| Formula | Space group | System | Method | Remark | Result | measured |
|---|---|---|---|---|---|---|
| θ-alumina(110) slab | #12 | 11.3 Å film | HSE06@PBE | - | ionization energy 6.86 eV | - |
| HfSn2Se6 | C2/m | sheet, 2 layers | PBE+D3(BJ) | - | ionization energy 5.80 eV | - |
| Ti2HfCN2(010) slab | #71 | 6.6 Å film | r2SCAN meta-GGA | - | electronic DOS in a window of about ±0.2 eV centered on the Fermi energy 0.293 states/eV per atom | - |
| α-NaFeO2-type potassium bismuth sulfide | - | - | DFT-LDA | - | calculated largest spacing between adjacent energy levels near the Fermi level 1.225 eV; calculated E_gap (HOMO-LUMO) 1.225 eV | band gap 1.55 eV (powder, diffuse reflectance) |
| wurtzite AlN | P63mc | (10-10) surface, 8.1 Å film | PBE+D4 | - | electron affinity (EA) 2.99 eV | AlN (P63mc): electron affinity 1.9 eV |
| HfSiC2 | #156 | Sb_Si (site 2 of 2), 1 in 8 | GGA-PBEsol | - | unit-cell parameter a 3.327 Å; lattice parameter c 11.09 Å; average distance from the dopant site to its 4 nearest neighbors 2.149 Å; relative change in volume per atom 2.634 % | - |
| Fe3Ge2(11-20) slab | #187 | 5.9 Å film | GGA-PBEsol | - | surface formation energy 1.85 J/m^2 | - |
| Ga4AsN3 | #215 | - | GGA-PBEsol | - | density ρ 5.946 g/cc; nearest-neighbor distance averaged over all atoms 2.053 Å; unit-cell parameter a 4.799 Å; avg. distance from As to its 4 NNs 2.272 Å; avg. distance from N to its 4 NNs 2.022 Å | - |
| beta-lead(II) oxide | - | two-dimensional structure, 1 layer | DFT-LDA | - | effective mass of electrons 0.38 m_e | - |
| Cu3Bi2 | #164 | two-dimensional structure, 1 layer | PBE+D3(BJ) | - | work function Φ 4.28 eV | - |
| Cs2LiSbBr6 | #38 | - | GGA-PBEsol | - | calculated VBM–CBM gap 0.53 eV | - |
| Ge3C(11-20) slab | #160 | 5.4 Å film | DFT-LDA | - | surface formation energy 0.91 J/m^2 | - |
| Ti2CrN3 | P-3m1 | W substituting for Cr, 1 in 4 | GGA-PBEsol | - | electronic DOS in a window of about ±0.4 eV centered on the Fermi energy 0.483 states/eV per atom; spin polarization near EF 7.27 %; M_tot per cell 4.977 μ_B; max. atomic spin moment ms 1.841 μ_B | - |
| 4H-tin disulfide | - | two-dimensional structure, 3 layers | HSE06 hybrid DFT | - | calculated minimum direct energy gap 2.401 eV | bulk SnS2 (CdI2 type, P-3m1): smallest direct gap 2.88 eV (single crystal, forbidden direct transitions, optical absorption) |
| GeC7 | #215 | neutral V_Ge, 64-atom cell, Ge-rich | MACE-MPA-0 (machine-learned potential) | - | formation enthalpy -0.01 eV | - |
| PtNiAl2(110) slab | #47 | 4.2 Å film | GGA-PBE | doubtful | electronic DOS in a window of about ±0.2 eV centered on the Fermi energy 0.597 states/eV per atom | - |
| rutile MgF2 | P42/mnm | - | HSE06@PBE | - | calculated VBM–CBM gap 9.05 eV | band gap 12.0 eV |
| NiFe(10-10) slab | #166 | 5.7 Å film | PET-OMat-S (machine-learned potential) | - | surface formation energy 2.33 J/m^2 | - |
| WSTe | P-3m1 | sheet, 5 layers | PBE+D3(BJ) | doubtful: the gap is so narrow that the bands may be inverted | directionally averaged hole effective mass (harmonic mean) 0.467 m_e | - |
| LaRu2P2(101) slab | #139 | 11.3 Å film | GGA-PBE | doubtful: it includes the strain energy of another functional's geometry | surface formation energy 1.47 J/m^2 | - |
| W2MoSi6 | Fmmm | - | r2SCAN meta-GGA | doubtful: it includes the strain energy of another functional's geometry | ΔHf -0.36 eV/atom | - |
| ordered LiCl0.75Br0.25 | #65 | Te_Br, 1 in 4 | DFT-LDA | doubtful | M_tot per cell 0.333 μ_B; max. atomic spin moment ms 0.193 μ_B | - |
| zinc thiochromite (ZnCr2S4) | #141 | Ga_Zn, 1 in 4 | GGA-PBE | - | unit-cell parameter a 7.088 Å; lattice parameter c 10.02 Å; average distance from the dopant site to its 4 nearest neighbors 2.353 Å; relative change in volume per atom -0.381 % | - |
| bismuth oxysulfide (Bi2O2S) | #139 | Cl_O, 1 in 10 | GGA-PBE | - | calculated largest spacing between adjacent energy levels near the Fermi level 0.875 eV; calculated E_gap (HOMO-LUMO) 0.000 eV | - |
| ordered Mg0.5Hg0.5I2 | #11 | - | PBE+D3(BJ) | - | ΔHf -0.92 eV/atom | - |
| Fe2CoNiB2 | Cm | - | revPBE | - | electronic DOS in a window of about ±0.4 eV centered on the Fermi energy 0.816 states/eV per atom; spin polarization near EF -39.22 %; max. atomic spin moment ms 2.034 μ_B | - |
| ordered Ge0.125Si0.875 | #121 | neutral V_Ge, 32-atom cell, Ge-rich | PET-OMAD-S (machine-learned potential) | - | formation enthalpy 3.36 eV | - |
| LaNiGa2 | #65 | - | DFT-LDA | doubtful: it includes the strain energy of another functional's geometry | ΔHf -0.61 eV/atom | - |
| Cd2ZnSSe2 | #119 | neutral S_i, 30-atom cell | PBE0 | - | calculated largest spacing between adjacent energy levels near the Fermi level 2.393 eV; calculated E_gap (HOMO-LUMO) 2.393 eV | - |
| Pt4S3Se5 | P3m1 | P substituting for S (site 1 of 3), 1 in 9 | rev-vdW-DF2 | - | substitution energy E_sub 0.08 eV | - |
| Sn8Sb4BrCl3 | R-3m | - | GGA-PBE | - | cell volume per atom 31.1 A^3/atom | - |
| skippenite (Bi2Se2Te) | - | two-dimensional structure, 2 layers | DFT-LDA | - | electron affinity (EA) 5.10 eV | - |